DFT results

DFT (LDA) predicts that the point defect I(Te) (next to 3 Ga) in trigonal GaInSeTe (P3m1, No. 156) (1 in every 8 substituted) (remark: doubtful: it includes the strain energy of another functional's geometry) has an energy of substitution of -0.09 eV.

DFT (PBE) gives the trigonal AuCuSn2 (10-10) surface (P-3m1, No. 164) (7.5 Å thick) a mean nearest-neighbor separation of 2.677 Å, a film thickness t from the outermost nuclear positions of 5.691 Å and a separation of the closest pair of atoms of 2.659 Å.

DFT (PBEsol) predicts that the (100) surface of Ga4AlPAs4 (I-4m2) (4.0 Å film) has an ionization potential of 5.35 eV.

PET-OMat-S (machine-learned potential) predicts that the point defect Sr(Na) (site 2 of 2) in cubic Cd3Na2S4 (P-43m, No. 215) (1 in every 8 substituted) has an energy of substitution of -1.48 eV.

In the lab, undoped SiC (6H, P63mc) shows a band gap of 3.05 eV. vdW-DF-cx gives the neutral point defect V(C) (site 1 of 5) in trigonal silicon carbide (SiC) (P3m1, No. 156) (40 atoms/cell) a computed maximum gap around the Fermi energy of 0.888 eV and a computed highest occupied to lowest unoccupied eigenvalue gap of 0.056 eV.

rSCAN gives the monoclinic Sb2SeTe2 (010) surface (Pm, No. 6) (14.7 Å thick) an electron affinity χ of 4.61 eV.

PET-OMat-S (machine-learned potential) predicts that the neutral point defect Si(Ge) (next to 2 Ge and 2 Si) in orthorhombic Ge2Si (Imma, No. 74) (30-atom cell, Ge-rich growth conditions) has an E_form of -0.04 eV.

DFT (PBEsol) gives the (0001) surface of Ti (P6/mmm) (10.3 Å film) a mean nearest-neighbor separation of 2.670 Å, a film thickness t from the outermost nuclear positions of 8.082 Å and a separation of the closest pair of atoms of 2.602 Å.

Experiment gives Nb (Im-3m) a volume of 17.98 Å³/atom (diffraction). DFT (PBE) predicts that body-centered cubic niobium has a V/N of 18.2 Å^3/atom.

DFT (PBE) gives the orthorhombic ordered Mg0.6Zn0.4O (010) surface (Immm, No. 71) (6.4 Å thick) a computed lowest direct bandgap of 2.311 eV.

DFT (LDA) predicts that trigonal AlAsGa3N3 (P3m1, No. 156) has a density of states within about 0.4 eV of the Fermi energy of 0.146 states/eV per atom.

HSE06@PBE predicts that a sheet of MgZnCl4 (C2/m) (1 layer) has an ionization potential of 8.97 eV.

DFT (PBE) gives a 2D slab of monoclinic ordered W0.5Mo0.5O3 (Pm, No. 6) (1 ML) (remark: doubtful: it includes the strain energy of another functional's geometry) an E_f of -1.99 eV atom⁻¹.

DFT (r2SCAN) gives tetragonal AlCu (P4/mmm, No. 123) a density of states within about 0.2 eV of the Fermi energy of 0.307 states/eV per atom and a mean Fermi velocity ⟨vF⟩ of 9.491 10⁵ m/s.

PET-OMat-S (machine-learned potential) predicts that Ir substituting for Co in MnFe6Co (P4/mmm) (1 in 4) has an energy of substitution of 0.02 eV.

DFT (PBE) predicts that orthorhombic Co2FeMn (Immm, No. 71) has a total magnetic moment per atom of 2.22 μ_B/atom.